Computed values

HSE06 hybrid DFT gives K2IrBr2F4 (space group C2/m) a calculated Eg^dir of 1.81 eV.
r2SCAN meta-GGA gives Zr3Ti2 (space group C2/c) a mean atoms-in-molecules (AIM) charge on Zr of 0.06 e and a mean atoms-in-molecules (AIM) charge on Ti of -0.07 e.
HSE06 hybrid DFT gives La2CuSbS5 (space group Ima2) a calculated electronic band gap of 2.39 eV. In experiments on it, the band gap is 2.06 eV.
r2SCAN meta-GGA predicts that Ni3Cu (space group Pmm2) has an enthalpy of formation of 0.07 eV per atom.
r2SCAN meta-GGA predicts that LiScGeSe3 (space group P2_1/m) has a r2SCAN band gap without spin-orbit coupling of 1.21 eV.
r2SCAN meta-GGA predicts that SrY3Ru (space group P6_3/mmc) has a d ln μ/d ln V of the magnetic moment μ of 0.00 and a bulk modulus of elasticity of 32.4 GPa.
r²SCAN shifted to the HSE06 gap gives SrIrO4 (space group Cmc21) a refractive index na at 589 nm of 4.89, a refractive index nb at 589 nm of 3.28 and a refractive index along the c axis at 589 nm of 3.33.
r2SCAN meta-GGA predicts that Y2HfO5 (space group Cmcm) has a shear modulus G of 51.5 GPa, a Young's modulus of elasticity of 139 GPa, a Poisson's ratio (μ) of 0.35, a D_calc of 5.84 g/cm³, a bulk modulus of elasticity of 153 GPa and a universal anisotropy index (5G_V/GR + KV/KR − 6) of 2.3.
r²SCAN+rVV10 shifted to the HSE06 gap predicts that C27H29NO6S (space group P1) has a direct absorption edge (α = 1 μm⁻¹) of 4.42 eV, a calculated absorption onset energy minus bandgap of 0.02 eV, a direct absorption edge (α = 10 μm⁻¹) of 5.61 eV, a linear absorption coefficient (direct transitions, 589 nm) of 0.00 per μm and an ideal solar conversion efficiency of a 0.5 micron thick PV cell without phonon-assisted absorption of 0.0 %.
r2SCAN meta-GGA predicts that TiFeRh2 (space group P4/mmm) has an imaginary part of the dielectric constant due to interband transitions at 3 eV of 32 and an imaginary part of the dielectric constant due to interband transitions at 5 eV of 8.1.
r2SCAN meta-GGA gives Sc4ZrN4 (space group I4/m) an average atomic basin volume of scandium from Bader analysis of 9.8 Å^3, an average atomic basin volume of zirconium from Bader analysis of 20.3 Å^3 and an average atomic basin volume of nitrogen from Bader analysis of 14.2 Å^3.
r2SCAN meta-GGA gives ErAcNpO6 (space group P-31c) a me* (DOS) of 20 m₀, a conduction band effective density of states Nc at 300 K of 2.2e+21 cm^-3, an E(next same-spin CB) − E(lowest CB) of 0.00 eV, an opposite-spin CB edge relative to the overall CB minimum of 0.08 eV, a mdh* of 21 m₀ and a valence band effective density of states Nv at 300 K of 2.5e+21 cm^-3.
r²SCAN shifted to the HSE06 gap predicts that Ca4Mg3H14 (space group P-62m) has a long-wavelength index of refraction of 1.95, a high-frequency dielectric constant of 3.78, a RI at 589 nm of 2.01, a long-wavelength birefringence of 0.054, a Δn at 589 nm of 0.064 and an Abbe value of 20.
r2SCAN meta-GGA gives HfRhIr (space group P63/mmc) an unscreened plasma frequency of 4.28 eV, a root-mean-square Fermi velocity of 4.46 ×10⁵ m/s, a resistivity–mean free path product (ρλ) of 13.4 ×10⁻¹⁶ Ω m², an ωp,min of 3.65 eV, an ωp,max of 5.32 eV and a ρλ product along the best axis of 9.11 ×10⁻¹⁶ Ω m².
r2SCAN meta-GGA predicts that Sr3Pt4Al4 (space group Cmcm) has an unscreened free-electron (Drude) plasma energy of 2.97 eV, a minimum unscreened plasma energy over polarizations of 2.65 eV, a lowest volume plasmon energy Ep of 11.52 eV, a plasmonic figure of merit −ε′/ε″ at 633 nm of 0.40, a solar energy absorption of an opaque layer of 36 % and a fraction of daylight transmitted by a 10-nm-thick film of 31 %.
r²SCAN+U gives CsPu3F9 (space group P-6m2) a formation energy relative to the convex hull of 125 meV per atom and a D_calc of 6.05 g/cm³.
r2SCAN meta-GGA gives ScAu2Ge (space group Cmcm) a density of states at the Fermi level with spin-orbit coupling of 0.36 per eV per atom.
r²SCAN+U predicts that K3USi2O8 (space group P-3m1) has a calculated electronic band gap of 2.79 eV.
r²SCAN+rVV10 gives Rb3InS3 (space group C2/m) a centre of gravity of the occupied S 3p states with respect to the top of the valence band of -0.85 eV.
r²SCAN shifted to the HSE06 gap+SOC predicts that RbPbI2F (space group P4/mmm) has a RI at 589 nm (polarization ⊥ c) of 2.80 and a refractive index along the c axis at 589 nm of 1.87.
r2SCAN meta-GGA gives Y2Pd3ZnGe4 (space group P-4m2) a germanium 4s occupation number per atom of 1.4, a mean energy of the filled germanium 4s states measured from the Fermi level of -8.98 eV, a germanium 4p occupation number per atom of 3.0 and a mean energy of the filled germanium 4p states measured from the Fermi level of -3.38 eV.
r²SCAN+U gives Na2Li3FeO4 (space group Pnnm) a second-order elastic constant C11 of 140 GPa, a second-order elastic constant C12 of 30.2 GPa, a second-order elastic constant C13 of 56.7 GPa, a second-order elastic constant C22 of 128 GPa, a second-order elastic constant C23 of 45.2 GPa and a second-order elastic constant C33 of 151 GPa.
r2SCAN meta-GGA predicts that CeIrSb (space group Pnma) has a calculated electronic band gap of 0.00 eV.
r2SCAN meta-GGA gives Ca5YMg6 (space group Immm) a N(EF) of 0.76 per eV per atom.